Computed values

Calculations on a neutral Te-site vacancy (site 5 of 6) in ordered CdS₀.₁₂₅Se₀.₁₂₅Te₀.₇₅ (Cm) (supercell size: 32 atoms) with DFT-r2SCAN yield a calculated widest gap near the Fermi level of 0.991 eV and a calculated gap between filled and empty levels of 0.991 eV.
Calculations on Sr₃Sc₄O₉ (R3) with DFT-HSE06 yield a calculated widest gap near the Fermi level of 5.069 eV and a calculated gap between filled and empty levels of 5.069 eV.
Measurements on TiO2 (Pbcn) find an optical gap of 3.18 eV (nanostructure, roughly, taken as an indirect gap, at an unstated temperature, by EELS and diffuse reflectance, on a nanocrystalline powder). Calculations on Cu substituting for Ti in TiO₂-II (dopant: Cu, 12.5%) with DFT-PBEsol yield a calculated widest gap near the Fermi level of 1.937 eV and a calculated gap between filled and empty levels of 0.000 eV.
When Ge0.8Si0.2 (alloy, Fd-3m) is measured, the band gap is 0.86 eV (single crystal). With r2SCAN+SOC, we obtain for ordered Ge₀.₈Si₀.₂ (Cm) a calculated widest gap near the Fermi level of 0.605 eV and a calculated gap between filled and empty levels of 0.605 eV.
In the lab, GeS2 (amorphous) shows an optical gap of 3.15 eV. Calculations on GeS₂ (Fdd2) with DFT (LDA) yield a calculated widest gap near the Fermi level of 2.199 eV and a calculated gap between filled and empty levels of 2.199 eV.
In experiments on undoped ZnS (6H, P63mc), the band gap is 3.84 eV. Calculations on Au substituting for Zn (site 1 of 3) in 6H-ZnS (P63mc) (1 in 24) with DFT-HSE06 (remark: doubtful: the run may have ended in a false, metastable or unconverged electronic or spin state) yield a calculated widest gap near the Fermi level of 2.617 eV, a calculated gap between filled and empty levels of 0.000 eV, a net spin moment of the cell of 0.000 μB and a largest spin moment on one atom of 0.000 μB.
Calculations on a neutral H vacancy (site 1 of 2) in Li3H3N2 (Pm) (32-atom cell) with r2SCANh yield a calculated widest gap near the Fermi level of 2.155 eV, a calculated gap between filled and empty levels of 0.000 eV, a net spin moment of the cell of 1 μB and a largest spin moment on one atom of 0.568 μB.
Calculations on P substituting for O (site 2 of 3) in Ba2Sc2O5 (Pbam) (1 in 20) with DFT-HSE06 yield a calculated widest gap near the Fermi level of 1.988 eV, a calculated gap between filled and empty levels of 1.988 eV, a net spin moment of the cell of 1 μB and a largest spin moment on one atom of 0.511 μB.
With DFT-r2SCAN, we obtain for a neutral Cl interstitial in ZnN₆ (P1) (supercell size: 28 atoms) a calculated widest gap near the Fermi level of 3.332 eV and a calculated gap between filled and empty levels of 0.314 eV.
Calculations on Cu₃GaAl₂Se₆ (C2) with DFT-HSE06 yield a calculated widest gap near the Fermi level of 1.934 eV and a calculated gap between filled and empty levels of 1.934 eV.
Measurements on undoped KCdCO3F (P-6m2) find an optical gap of 5.11 eV (powder, diffuse reflectance). Calculations on a neutral O-site vacancy in KCdCO₃F (P-6c2) (supercell size: 42 atoms) with GW (G₀W₀@HSE06) yield a calculated widest gap near the Fermi level of 5.424 eV and a calculated gap between filled and empty levels of 5.424 eV.
Calculations on a neutral As self-interstitial in InGa₆AsSb₆ (P1) (supercell size: 42 atoms) with DFT-HSE06 yield a calculated widest gap near the Fermi level of 0.348 eV and a calculated gap between filled and empty levels of 0.000 eV.